{"formula": "forsterite (Mg2SiO4)", "case": "(1 0 0) facet", "xc": "HSE06, as a correction to r²SCAN", "ionisation energy by HSE06 [eV]": 6.67, "electron affinity by HSE06 [eV]": -0.03}
{"formula": "chalcopyrite CuGaS2", "case": "face: (1 1 0), atoms: as cut", "xc": "a search for surface states (r²SCAN)", "calculated part of the gap that surface states fill [eV]": 0.75, "calculated reach of filled surface states into the gap [eV]": 0.17, "calculated reach of empty surface states into the gap [eV]": 0.58}
{"formula": "SrSbSe2F", "sg": "P4/nmm, #129", "case": "beryllium interstitial defect", "xc": "a hydrogen-like model (on r²SCAN+rVV10's band mass)", "remark": "a hydrogen-like estimate", "defect's donor level, below the conduction-band bottom [eV]": 0.00, "defect's deepest level, from the nearer band edge [eV]": 0.00}
{"formula": "U2V2O11", "sg": "P21/c, #14", "xc": "HSE06 hybrid DFT", "calculated band gap [eV]": 4.2}
{"formula": "alpha-NiS", "sg": "P63/mmc", "xc": "r2SCAN meta-GGA", "formation energy [eV/atom]": -0.5, "experimental value": "formation enthalpy = -92.8 kJ/mol (NiAs type, 298 K)"}
{"formula": "ErWN2", "sg": "Pnma", "xc": "r2SCAN meta-GGA", "formation energy [eV/atom]": -1.3}
{"formula": "D1a WNi4", "xc": "r2SCAN meta-GGA", "shear modulus [GPa]": 105, "Young's modulus [GPa]": 279, "experimental value": "WNi4 (alloy, Fm-3m): Young's modulus = 253 GPa (film, nanoindentation)"}
{"formula": "Sm2Fe15Co2", "sg": "Cm, #8", "xc": "r2SCAN meta-GGA", "shear modulus [GPa]": 60, "Young's modulus [GPa]": 157}